{"formula": "BeCd4Se2Te3", "sg": "Cm", "case": "+2% uniaxial strain along [001], other dimensions held", "xc": "HSE06@PBE", "computed band gap [eV]": 1.23}
{"formula": "SnSi2CGe2", "sg": "Imm2", "xc": "DFT (PBEsol)", "volume [Å³ per atom]": 19.0}
{"formula": "jacobsite (manganese ferrite)", "xc": "PBE+U", "volume [Å³ per atom]": 11.5, "expt.": "volume 10.96 Å³/atom (diffraction)"}
{"formula": "bismuth(III) sulfide (Bi2S3)", "case": "two-dimensional crystal", "xc": "SCAN", "computed smallest direct gap [eV]": 1.690}
{"formula": "KPtS6I", "sg": "P-31m", "xc": "PET-OMat-S (machine-learned potential)", "formation energy [eV per atom]": 0.12}
{"formula": "Cr2OSCl2", "sg": "Pmm2", "case": "on the lattice of Cr2OSBr2", "xc": "r²SCAN+rVV10", "magnetic moment [μB per atom]": 1.00}
{"formula": "MgCdTe2", "sg": "P3m1", "xc": "PET-OMat-S+D3(BJ) (machine-learned potential)", "remark": "without LO-TO splitting", "highest zone-center phonon [cm⁻¹]": 252}
{"formula": "ordered CdS0.5Se0.5", "sg": "P-4m2", "xc": "LAK", "computed smallest direct gap [eV]": 1.414}